Calculated properties

According to r2SCAN, Pd2Al [I4/mcm, no. 140] has a volume of 15 A^3/atom.

At the MS1 level, MnCo [Pm-3m, no. 221] (+4.5% uniaxial strain along [001]) shows a volume of 12 A^3/atom.

At the MS1 level, Rb3TaTe4 [I-43m, no. 217] (+2.4% biaxial strain in the (001) plane) shows a volume of 47 A^3/atom.

According to LDA, BaAg2SnSe3Te [P1] has a volume of 27 A^3/atom.

At the r2SCAN level, LaCoO3 [Imma, no. 74] shows a volume of 11 A^3/atom. Experimentally, LaCoO3 (Pm-3m) has a volume of 11.15 Å³/atom (diffraction).

According to HSE06, VTi2Si2C5 [P3m1, no. 156] (remark: doubtful) has a volume of 12 A^3/atom.

At the PET-MAD-S 1.6 (machine-learned potential) level, ZnTe [P6_422, no. 181] (-2.4% biaxial strain in the (11-20) plane) shows a volume of 25 A^3/atom. Experiment gives unstrained ZnTe (F-43m) a volume of 28.08 Å³/atom (diffraction).

At the PET-OMat-S (machine-learned potential) level, LuNiPb [P6_3mc, no. 186] shows a volume of 21 A^3/atom.